DFT results

- vacancy-ordered double perovskite Cs2PtCl6 (Fm-3m), ε_[111] = +1%, uniaxial: PET-MAD-S 1.6 (machine-learned potential) atomic volume 30.9 Å3/atom; vs experimental value: unstrained Cs2PtCl6 (Fm-3m): volume 29.35 Å³/atom (diffraction)
- In2Ga2SSe3 (P3m1), +1.5% uniaxial strain along [1-100]: PBE+D3(BJ) atomic volume 26.2 Å3/atom
- Pd6AlBi (P4/mmm), ε_[001] = -1.5%, uniaxial: GGA-PBEsol atomic volume 15.5 Å3/atom
- LaScAl2O6 (R32): r²SCAN atomic volume 10.3 Å3/atom
- Mo6InS8 (R-3), ε_biax = -1.5% in the (0001) plane: r²SCAN atomic volume 18.3 Å3/atom
- Sn (P63/mmc): GGA-PBE atomic volume 36.7 Å3/atom; vs experimental value: Sn (I41/amd): volume 27.05 Å³/atom (diffraction)
- InGaS2 (R3m): PBE+D3(BJ) atomic volume 23.6 Å3/atom
- Zr8Al2C3N3 (P-3m1): GGA-PBE (remark: doubtful) atomic volume 14.7 Å3/atom
- Ta3NbO10 (Pmm2), +1% biaxial strain in the (100) plane: PET-OMAD-S (machine-learned potential) atomic volume 12.6 Å3/atom
- thortveitite-type In2Si2O7, ε_biax = +2.25% in the (100) plane: PBE+D3(BJ) atomic volume 12.6 Å3/atom; vs experimental value: unstrained In2Si2O7 (C2/m): volume 11.89 Å³/atom (300 K, diffraction)
- PtTe2 (Pa-3): r²SCAN atomic volume 24.5 Å3/atom; vs experimental value: PtTe2 (P-3m1): volume 24.43 Å³/atom (diffraction)
- Hg3S2Te (C2), ε_biax = +2.4% in the (100) plane: rVV10 atomic volume 28.7 Å3/atom
- MnNi6Al (P4/mmm): GGA-PBE atomic volume 11.3 Å3/atom
- Mo, external pressure of 2 GPa: GGA-PBEsol atomic volume 15.2 Å3/atom; vs experimental value: Mo (Im-3m) at ambient pressure: volume 15.59 Å³/atom (diffraction)
- Ni3Cd3Se4 (Pm): GGA-PBEsol atomic volume 19.4 Å3/atom
- ordered Hf0.25Zr0.75O2 (Pmm2): GGA-PBE atomic volume 11.5 Å3/atom
- TiN, ε_biax = -0.75% in the (001) plane: GGA-PBE atomic volume 9.5 Å3/atom; vs experimental value: unstrained TiN (Fm-3m): volume 9.49 Å³/atom (diffraction)
- ordered GaP0.5Sb0.5 (P-4m2), ε_biax = +2.4% in the (001) plane: GGA-PBE atomic volume 25.9 Å3/atom
- stannite Cu2ZnGeSe4 (I-42m), ε_biax = -1.5% in the (001) plane: GGA-PBEsol atomic volume 21.2 Å3/atom; vs experimental value: unstrained Cu2ZnGeSe4 (I-42m): volume 21.73 Å³/atom (diffraction)
- BaSbCl (Cc), ε_[010] = +1%, uniaxial: GGA-PBE atomic volume 38.2 Å3/atom
- CoNi2Ag3 (Cm): PET-OMat-S (machine-learned potential) atomic volume 14.5 Å3/atom
- SnGeSi (P3m1): MACE-MPA-0 (machine-learned potential) atomic volume 26.1 Å3/atom
- TiF2Br2 (Cmmm), ε_biax = +2% in the (010) plane: PET-OMAD-S+D3(BJ) (machine-learned potential) atomic volume 24.1 Å3/atom
- Co3Ni3Sn4TeS3 (Cm), ε_[010] = -2.4%, uniaxial: GGA-PBEsol atomic volume 15.8 Å3/atom
- ordered Hf0.6Zr0.4N (R-3m): PET-OMat-S (machine-learned potential) atomic volume 11.8 Å3/atom
- D023 HfAl3 (I4/mmm), ε_biax = +1.5% in the (100) plane: r²SCAN atomic volume 17.2 Å3/atom
- LiAlSn2P4 (I-4), external pressure of 3 GPa: PET-OMat-S (machine-learned potential) atomic volume 22.2 Å3/atom
- CuGaO2 (I4mm), external pressure of 4 GPa: r2SCAN+D3(BJ) atomic volume 12.1 Å3/atom; vs experimental value: CuGaO2 (R-3m) at ambient pressure: volume 11.32 Å³/atom (diffraction)
- scheelite-type PbWO4 (I41/a): GGA-PBEsol atomic volume 14.8 Å3/atom; vs experimental value: volume 14.99 Å³/atom (290 K, diffraction)
- BaSrHfTiO6 (F-43m): GGA-PBEsol atomic volume 13.0 Å3/atom
- Fe3AsO7 (R3m): CHGNet 0.3.0 (machine-learned potential) atomic volume 12.8 Å3/atom
- Mn3AlGe (Pm-3m), external pressure of 10 GPa: MACE-MPA-0 (machine-learned potential) atomic volume 16.5 Å3/atom